DFT results

Within DFT-PBEsol, Au1 Cd6 (R-3) (keeping the Cd6Cu lattice) is found to have a density of electronic states g(E) within roughly 0.2 eV on either side of the Fermi level of 0.279 states/eV per atom.

Within DFT-HSE06, Co3 Ni3 Ta1 W1 (Amm2) is found to have a volume of 11 A^3/atom.

Within DFT (LDA), ordered CdSe0.75Te0.25 (P4/mmm) is found to have a computed energy gap of 0.0 eV.

Cd3 Mg1 S6 Zn2 (P3m1) was studied in PET-OMAD-S+D3(BJ) (machine-learned potential), where its Hill-averaged shear modulus G_H equals 18.66 GPa, its modulus of elasticity (Hill average) equals 51.27 GPa, its stiffness matrix element C11 equals 90.49 GPa, its stiffness matrix element C12 equals 54.79 GPa, its stiffness matrix element C13 equals 51.08 GPa and its stiffness matrix element C33 equals 116.7 GPa.

Within DFT-r2SCAN, Cd2 Mg2 Se1 Te3 (Amm2) is found to have a computed energy gap of 1.7 eV.

Within DFT-r2SCAN, C6H7FO3 (P1) (remark: doubtful: it includes the strain energy of another functional's geometry) is found to have a formation energy from the elements of -0.4 eV per atom.

Pt3Ni3Cd2 (Pmmm) (spins ferromagnetic) was studied in DFT-HSE06, where its density of electronic states g(E) within roughly 0.2 eV on either side of the Fermi level equals 0.255 states/eV per atom, its electron spin polarization in an energy window around E_F equals -18.85 % and its largest atomic spin magnetic moment equals 0.936 Bohr magnetons.

ZrFeSi (P4/nmm) was studied in HISS, where its lowest q = 0 optical phonon frequency ν_opt (minus sign if imaginary) equals 137.7 cm-1.

C2 Si1 Ti1 (P63mc) (+0.75% axial strain in the [11-20] direction) was studied in DFT (LDA), where its electron effective mass m* equals 0.66 mₑ.

Within DFT-PBEsol, Hg2CdSTe2 (I-4m2) (remark: without LO-TO splitting) is found to have a maximum zone-center phonon frequency (no LO-TO splitting) of 215 cm-1.

Within PBEsol+SOC, Rh2 Si2 U1 (Fmmm) ((110) in-plane biaxial strain of +0.75%) is found to have a computed energy gap of 0.0 eV.

Within rSCAN, Cu2AlGaSe4 (I-4) is found to have an electron effective mass m* of 0.12 mₑ.

36H-SiC (P3m1) ((0001) in-plane biaxial strain of +0.5%) was studied in DFT-PBEsol, where its computed min. direct gap equals 2.832 eV. Measurements on unstrained SiC (3C, F-43m) find a smallest direct gap of 6.0 eV (298 K).

Within DFT-r2SCAN, B3 Nb1 Ta1 (Amm2) (+1.5% axial strain in the [010] direction) is found to have a largest Nb–ligand distance in the first coordination shell of 2.547 Å and an average transverse strain of -0.365 %.

Within DFT-HSE06, In3 O7 V1 (R3m) is found to have a density ρ of 5.164 g cm⁻³, an average nearest-neighbor distance ⟨d_NN⟩ of 1.888 Å, a lattice parameter a of 8.667 Å, a c of 7.524 Å and an average distance from the In site to its 5 nearest neighbors of 2.123 Å.

Within DFT-HSE06, Al4 Mg1 Rh5 (P4/mmm) is found to have a computed energy gap of 0.0 eV.

Ag1 Co1 Cu1 Ni1 (Pmm2) was studied in MACE-MPA-0 (machine-learned potential), where its lowest q = 0 optical phonon frequency ν_opt (minus sign if imaginary) equals 91.90 cm-1.

Be7 Hg1 S6 Se2 (P3m1) was studied in PET-OMat-S (machine-learned potential), where its stiffness matrix element C44 equals 43.61 GPa, its Poisson's ratio (Hill) equals 0.238, its polycrystalline P-wave velocity equals 6.136 km s⁻¹, its transverse elastic wave velocity in the polycrystal equals 3.598 km s⁻¹ and its θ_D from the mean sound velocity equals 466.8 K.

As2 Ce1 Ru2 (I4/mmm) ((001) in-plane biaxial strain of +1%) was studied in PET-OMat-S (machine-learned potential), where its volume equals 18 A^3/atom.

Fe1 La1 Si2 (Cmcm) was studied in PBEsol+DMFT, where its largest long-lived d-shell local moment in the paramagnetic state equals 0.321 Bohr magnetons, its largest equal-time local magnetic moment of any d shell equals 1.718 Bohr magnetons and its effective mass enhancement equals 1.311.

3R-ScCuO2 was studied in DFT (LDA), where its computed min. direct gap equals 2.244 eV. As measured, ScCuO2 (R-3m) has an optical gap of 3.88 eV (3-layer polytype, powder, UV-vis absorption spectra).

RuWMoO8 (Cm) (+1.5% biaxial strain in the (100) plane, other dimensions held) was studied in DFT-PBEsol, where its average nearest-neighbor distance ⟨d_NN⟩ equals 1.864 Å, its distance from tungsten to the closest atom in its first coordination shell equals 1.775 Å and its largest W–ligand distance in the first coordination shell equals 2.073 Å.

Ni3Sn (Pmmn) was studied in DFT-r2SCAN, where its formation energy from the elements equals -0.1 eV per atom. As measured, Ni3Sn (LT, P63/mmc) has a formation enthalpy of -93.8 kJ/mol, or -0.243 eV/atom (298 K).

Within DFT-PBEsol, Ba1 Fe2 O6 Sn1 (P4/mmm) is found to have a net magnetization of 0.6 μ_B/atom.

Within DFT-PBEsol, BaCuZn2 (R-3m) is found to have a formation energy from the elements of -0.1 eV per atom.

F8 Mg1 O2 V2 (C2/m) ((001) in-plane biaxial strain of -2%) was studied in rev-vdW-DF2, where its volume equals 14 A^3/atom.

Within DFT-HSE06, Sr2CaCoS6 (P21/c) (remark: doubtful: the run may have ended in a false, metastable or unconverged electronic or spin state) is found to have a largest atomic spin magnetic moment of 0.212 Bohr magnetons.

Within rev-vdW-DF2, Cl1 I1 Pb1 (C2/m) is found to have an electron effective mass m* of 0.41 mₑ.

WO3 (Pbcn) (at 12 GPa) was studied in DFT-r2SCAN (remark: doubtful: the result may have an error that comes from the set-up or the analysis), where its electron effective mass m* equals 0.47 mₑ. Measurements on WO3 (P21/c) at ambient pressure find an electron mass of 0.9 m_e (298 K, approximate value).

Co1 Ni5 Pd1 (Imm2) was studied in OFR2, where its net magnetization equals 0.8 μ_B/atom.

ordered AlP0.4As0.6 (I-4m2) was studied in GFN1-xTB (tight binding), where its bulk modulus equals 69 GPa.

Cd1 P2 Rb2 Sr1 (P-4m2) was studied in HSEsol, where its computed energy gap equals 1.3 eV.